Simulation summary

In experiments on Bi2Te3 (R-3m), the volume is 33.95 Å³/atom (diffraction). Calculations on orthorhombic Bi2Te3 (bismuth telluride) in Pnma with r2SCAN+D4 yield a volume of 35.6 Å^3/atom.

With r2SCAN+rVV10, we obtain for monoclinic KHTeO3 in P21/c a volume of 16.4 Å^3/atom.

With DFT (r2SCAN), we obtain for La6Zr21C26 in Fm-3m a volume of 14.5 Å^3/atom.

Calculations on orthorhombic HgZnBiI in Pmma with HSE06+D3 yield a volume of 31.9 Å^3/atom.